{"formula": "tetragonal RuAl2", "sg": "No. 139", "case": "-1.5% [100] uniaxial strain", "xc": "DFT-PBE", "average volume per atom [A^3/atom]": 14.0}
{"formula": "monoclinic W2NbCN2", "sg": "No. 8", "case": "ordered Cm structure with 67% unlike-atom pairs", "xc": "DFT-PBE", "average volume per atom [A^3/atom]": 11.3}
{"formula": "LiTaO3", "sg": "Cmcm", "measured": "LiTaO3 (R3c): volume 10.57 Å³/atom (293 K, diffraction)", "xc": "optB88-vdW", "average volume per atom [A^3/atom]": 14.1}
{"formula": "Ti3Mo3Co7", "sg": "R3m", "case": "-1.5% biaxial strain in the (11-20) plane", "xc": "DFT-PBEsol", "average volume per atom [A^3/atom]": 12.1}
{"formula": "B1 hafnium mononitride", "measured": "volume 11.53 Å³/atom (diffraction)", "xc": "MS2", "average volume per atom [A^3/atom]": 11.4}
{"formula": "KMnBi", "sg": "P4/nmm", "xc": "CHGNet 0.3.0 (machine-learned potential)", "average volume per atom [A^3/atom]": 33.0}
{"formula": "monoclinic ordered Ge2.5Si0.5N4", "sg": "No. 6", "case": "P = 5 GPa", "xc": "PET-OMat-S (machine-learned potential)", "average volume per atom [A^3/atom]": 12.0}
{"formula": "tetragonal GeSi11", "sg": "No. 115", "case": "(001) in-plane biaxial strain of +3.6%", "xc": "DFT-PBE", "average volume per atom [A^3/atom]": 21.6}
{"formula": "bcc indium", "case": "+1% [111] uniaxial strain", "measured": "unstrained In (I4/mmm): volume 26.14 Å³/atom (diffraction)", "xc": "DFT-PBEsol", "average volume per atom [A^3/atom]": 26.1}
{"formula": "monoclinic Cd3In2SiO8", "sg": "No. 8", "xc": "DFT-PBE", "average volume per atom [A^3/atom]": 13.8}
{"formula": "NaCl-type lutetium mononitride", "case": "(001) in-plane biaxial strain of +1.6%", "measured": "unstrained LuN (Fm-3m): volume 13.53 Å³/atom (diffraction)", "xc": "DFT (LDA)", "average volume per atom [A^3/atom]": 13.0}
{"formula": "monoclinic CdZn2Se3", "sg": "No. 9", "xc": "DFT-PBE", "average volume per atom [A^3/atom]": 25.5}